Calculated properties

Within SevenNet-0+D3(BJ) (machine-learned potential), ordered WSe1.25Te0.75 (#156) is found to have a Hill-averaged shear modulus G_H of 17.73 GPa, a VRH-averaged elastic modulus E of 48.01 GPa, an elastic modulus C11 of 127.9 GPa, an elastic modulus C12 of 78.82 GPa, an elastic modulus C13 of 22.90 GPa and an elastic modulus C33 of 57.14 GPa.

HfZr3 (Pmmm) was studied in PET-OMat-S (machine-learned potential), where its Hill-averaged shear modulus G_H equals 30.86 GPa, its VRH-averaged elastic modulus E equals 82.66 GPa, its Poisson's ratio (Hill) equals 0.339, its polycrystalline longitudinal sound velocity equals 3.944 km/s, its v_t (polycrystal) equals 1.946 km/s and its θ_D^el equals 228.6 K.

Within PET-MAD-S 1.6 (machine-learned potential), Ge4Si7Sn (#8) is found to have a Hill-averaged shear modulus G_H of 45.07 GPa, a VRH-averaged elastic modulus E of 112.9 GPa, a Poisson's ratio (Hill) of 0.253, a H_V (empirical estimate) of 6.806 GPa, a polycrystalline longitudinal sound velocity of 5.986 km/s and a v_t (polycrystal) of 3.443 km/s.

titanium orthosilicate (TiSiO4) (#3) was studied in SevenNet-l3i5 (machine-learned potential), where its Hill-averaged shear modulus G_H equals 18.45 GPa, its VRH-averaged elastic modulus E equals 50.25 GPa, its Poisson's ratio (Hill) equals 0.362, its polycrystalline longitudinal sound velocity equals 6.111 km/s, its v_t (polycrystal) equals 2.841 km/s and its θ_D^el equals 370.8 K.

Within SevenNet-0 (machine-learned potential), CoHfNiSi2 (#119) is found to have a Hill-averaged shear modulus G_H of 44.12 GPa, a VRH-averaged elastic modulus E of 122.0 GPa, an elastic modulus C11 of 206.4 GPa, an elastic modulus C12 of 147.9 GPa, an elastic modulus C13 of 151.3 GPa and an elastic modulus C33 of 263.7 GPa.

Ge3Si8Sn (#156) was studied in SevenNet-l3i5 (machine-learned potential), where its Hill-averaged shear modulus G_H equals 38.59 GPa, its VRH-averaged elastic modulus E equals 98.73 GPa, its elastic modulus C11 equals 130.0 GPa, its elastic modulus C12 equals 50.09 GPa, its elastic modulus C13 equals 43.72 GPa and its elastic modulus C33 equals 135.3 GPa.

Within SevenNet-0 (machine-learned potential), BaLaTi2O6 (Fm-3m) is found to have a Hill-averaged shear modulus G_H of 74.26 GPa, a VRH-averaged elastic modulus E of 192.8 GPa, an elastic modulus C11 of 256.8 GPa, an elastic modulus C12 of 110.1 GPa, an elastic modulus C44 of 74.87 GPa and a Poisson's ratio (Hill) of 0.298.

Within LDA, MoSTe (R3m) is found to have a Hill-averaged shear modulus G_H of 42.44 GPa, a VRH-averaged elastic modulus E of 105.0 GPa, an elastic modulus C11 of 190.1 GPa, an elastic modulus C12 of 51.08 GPa and an elastic modulus C13 of 26.59 GPa.

MoN2V (#25) was studied in PET-OMat-S (machine-learned potential), where its Hill-averaged shear modulus G_H equals 196.9 GPa, its VRH-averaged elastic modulus E equals 498.6 GPa, its Poisson's ratio (Hill) equals 0.267, its polycrystalline longitudinal sound velocity equals 8.955 km/s, its v_t (polycrystal) equals 5.053 km/s and its θ_D^el equals 792.4 K.

Within MACE-MPA-0 (machine-learned potential), Fe2Ta (#227) is found to have a Hill-averaged shear modulus G_H of 61.42 GPa, a VRH-averaged elastic modulus E of 167.0 GPa, an elastic modulus C11 of 261.8 GPa, an elastic modulus C12 of 165.4 GPa, an elastic modulus C44 of 72.27 GPa and a Poisson's ratio (Hill) of 0.359. Experiment gives Fe2Ta (P63/mmc) a Young's modulus of 282 GPa (nanoindentation).

RuPdNi2Ge4 (Pm) was studied in PET-OMat-S (machine-learned potential), where its Hill-averaged shear modulus G_H equals 45.35 GPa, its VRH-averaged elastic modulus E equals 122.4 GPa, its Poisson's ratio (Hill) equals 0.350, its polycrystalline longitudinal sound velocity equals 4.775 km/s, its v_t (polycrystal) equals 2.295 km/s and its θ_D^el equals 312.6 K.

ordered Na0.75Li0.25I (#166) was studied in PET-MAD-S 1.6 (machine-learned potential), where its Hill-averaged shear modulus G_H equals 11.34 GPa, its VRH-averaged elastic modulus E equals 28.45 GPa, its elastic modulus C11 equals 32.90 GPa, its elastic modulus C12 equals 12.27 GPa, its elastic modulus C13 equals 12.39 GPa and its elastic modulus C33 equals 33.49 GPa.

Within PET-OMAD-S (machine-learned potential), Ta3VC2N2 (P3m1) is found to have a Hill-averaged shear modulus G_H of 173.7 GPa, a VRH-averaged elastic modulus E of 435.6 GPa, an elastic modulus C11 of 505.7 GPa, an elastic modulus C12 of 161.4 GPa, an elastic modulus C13 of 167.5 GPa and an elastic modulus C33 of 670.6 GPa.

ordered InTe0.5S0.5 (#166) was studied in PET-OMAD-S (machine-learned potential), where its Hill-averaged shear modulus G_H equals 17.48 GPa, its VRH-averaged elastic modulus E equals 47.18 GPa, its elastic modulus C11 equals 75.81 GPa, its elastic modulus C12 equals 43.16 GPa, its elastic modulus C13 equals 41.44 GPa and its elastic modulus C33 equals 68.01 GPa.

Within PET-OMat-S (machine-learned potential), O2SeSrW (#123) is found to have a Hill-averaged shear modulus G_H of 39.61 GPa, a VRH-averaged elastic modulus E of 105.4 GPa, an elastic modulus C11 of 249.1 GPa, an elastic modulus C12 of 111.4 GPa, an elastic modulus C13 of 37.79 GPa and an elastic modulus C33 of 133.3 GPa.

AlAs2Ga2N (#6) was studied in PBE, where its Hill-averaged shear modulus G_H equals 45.70 GPa, its VRH-averaged elastic modulus E equals 115.2 GPa, its Poisson's ratio (Hill) equals 0.260, its H_V (empirical estimate) equals 6.901 GPa, its polycrystalline longitudinal sound velocity equals 5.382 km/s and its v_t (polycrystal) equals 3.066 km/s.